DFT results

Na2AuCoO4 (Cm), +1.5% biaxial strain in the (100) plane, other dimensions held | HSE | computed bandgap 3.70 eV
TlCu<sub>2</sub>InCl<sub>6</sub> (R-3) | r²SCAN | lowest zone-center optical phonon frequency (negative if imaginary) 34.11 1/cm
YSc<sub>2</sub>InN<sub>4</sub> (I-4m2), -1.6% biaxial strain in the (001) plane | GGA-PBEsol | mean atomic volume 12.1 Å³/atom
BaNb<sub>2</sub>O<sub>6</sub> (Pbam) | HISS | computed E<sub>g</sub> (direct) 5.495 eV | isotropic shear modulus μ (Hill approximation) 67.27 GPa | Hill Young's modulus E<sub>H</sub> 173.6 GPa | Poisson's ratio (Hill) 0.290 | polycrystalline longitudinal sound velocity 6.338 km s⁻¹ | shear sound speed (polycrystalline) 3.444 km s⁻¹ [experimental value: BaNb2O6 (C2221): band gap = 3.84 eV (powder, diffuse reflectance)]
PbSnZnBeAs₄ (I4̄, no. 82) | GGA-PBEsol | highest Γ-point phonon frequency of the simulation cell 520.9 1/cm | ΔE<sub>mix</sub> vs. I-4 BeZnSn<sub>2</sub>As<sub>4</sub> and I-4 BeZnPb<sub>2</sub>As<sub>4</sub> -2.435 meV per atom
Ge<sub>5</sub>Si<sub>7</sub> (P3m1) | HSE | computed bandgap 1.01 eV
Sc<sub>2</sub>SiTe (R3m) | PET-MAD-S 1.6 (machine-learned potential) | bulk modulus B<sub>0</sub> 62 GPa
RbLiBr2 (Immm), at 3 GPa | DD-RSH-CAM | computed bandgap 7.38 eV
Sc<sub>2</sub>AsPO<sub>6</sub> (R3m) | HSE06+BSE | binding energy of the first direct exciton 0.987 eV | E<sub>X</sub> (lowest bright state) 4.051 eV | index of refraction at 589 nm (excitons included) 2.059
V<sub>2</sub>B<sub>3</sub> (Cmcm), +3% uniaxial strain along [100], other dimensions held | r2SCAN+rVV10 | computed bandgap 0.00 eV
In<sub>2</sub>Al<sub>2</sub>NAs<sub>3</sub> (P-4m2) | r²SCAN | lowest zone-center optical phonon frequency (negative if imaginary) 61.70 1/cm
Rb<sub>2</sub>CaZnF<sub>6</sub> (Fm-3m), on the lattice of Rb2CaCdF6 | GGA-PBEsol | static relative permittivity 15.9
MgAgCu<sub>2</sub> (I-4m2) | HSE | computed bandgap 0.00 eV
InAl<sub>3</sub>P<sub>3</sub>As (Pm) | GGA-PBEsol | lowest zone-center optical phonon frequency (negative if imaginary) 58.40 1/cm
NiInBi (P63mc) | r2SCAN+rVV10 | DOS within ~0.2 eV of E<sub>F</sub> 0.524 states/eV per atom
Pb₂AcNaSe₂S₂ (Imm2, no. 44) | mTASK | m<sub>e</sub>* 0.21 m₀